First-principles data

Task: estimate the SCAN result for B2 AgMg.
Answer: elastic stiffness constant C44 56.69 GPa
Measurements on AgMg (Pm-3m) find a C44 of 48 GPa (B2, single crystal, 298 K).

Q: What does DFT-PBE give for K2 Nb1 O6 Ta1 [Pm, no. 6] (under biaxial strain of -3% in the (001) plane)?
A: The average electron effective mass is 0.40 mₑ.

Task: estimate the rSCAN result for ZrSi (zirconium monosilicide) [Fm-3m, no. 225] (remark: doubtful: it includes the strain energy of another functional's geometry).
Answer: ΔE (vs. Pnma phase) 222.9 meV atom⁻¹

Task: estimate the DFT-PBEsol result for La3 Ni4 Si4 [Immm, no. 71] (under biaxial strain of -1% in the (001) plane).
Answer: d_max from Ni to its first coordination shell 2.377 Å and perpendicular strain ε⊥ along the (001) normal 1.028 %

Task: estimate the DFT-PBEsol result for C1 Ge1 Si1 Sn1 [P3m1, no. 156].
Answer: electronic density of states near the Fermi level (within about 0.2 eV) 0.067 states/eV per atom

Task: estimate the PBE+D3 result for I1 Lu1 P1 Tl1 [R3m, no. 160] ((0001) in-plane biaxial strain of -3.6%, no out-of-plane cell relaxation).
Answer: calculated bandgap 1.60 eV

Q: What does optB88-vdW give for cubic perovskite strontium titanate?
A: The average electron effective mass is 0.57 mₑ.
In experiments on it, the electron mass is 1.8 mₑ (roughly, a density-of-states mass, at light doping, below 9 K, from the electronic specific heat, on Nb-doped single crystals).

Task: estimate the PBE+D3 result for Mg2CdZnO4 [P4/mmm].
Answer: calculated bandgap 0.26 eV

Q: What does SevenNet-0+D3(BJ) (machine-learned potential) give for Al2 B3 Ga1 N6 [Cm, no. 8]?
A: The incompressibility is 252 GPa.

Q: What does DFT (LDA) give for As1 In4 N3 [P-43m, no. 215] (-0.75% [001] uniaxial strain)?
A: The strain energy is 0.177 meV atom⁻¹ and the tension-positive uniaxial stress is -0.486 GPa.

Q: What does DFT-PBE give for alpha-aluminum fluoride [R-3c, no. 167] (external pressure of 8 GPa)?
A: The atomic volume is 9.9 Å³/atom.
As measured, AlF3 (R-3c) at ambient pressure has a volume of 10.92 Å³/atom (diffraction).

Task: estimate the DFT-PBEsol result for Ge1 Sc2 Te4 [I-4m2, no. 119].
Answer: ΔHf -0.82 eV per atom

Task: estimate the rev-vdW-DF2 result for Mo4 S5 Se1 Te2 [P3m1, no. 156] (remark: doubtful: it includes the strain energy of another functional's geometry).
Answer: ΔHf -0.74 eV per atom

Task: estimate the DFT (LDA) result for As1 Ga4 P3 [P-4m2, no. 115] (under biaxial strain of -1.6% in the (001) plane).
Answer: unit-cell parameter a 3.795 Å, c-axis length 11.04 Å, crystallographic density Dx 4.669 g/cm^3, mean NN distance 2.338 Å, shortest Ga–neighbor distance in the first coordination shell 2.330 Å and d_max from Ga to its first coordination shell 2.391 Å

Q: What does DFT-PBE give for Nb1 P2 Ta1 [P1, no. 1] (remark: doubtful: it includes the strain energy of another functional's geometry)?
A: The ΔHf is -1.00 eV per atom.

Task: estimate the DFT-PBE result for Cd1 S2 Zn1 [P3m1, no. 156] (same cell size and shape as CdZnSe2).
Answer: calculated bandgap 1.09 eV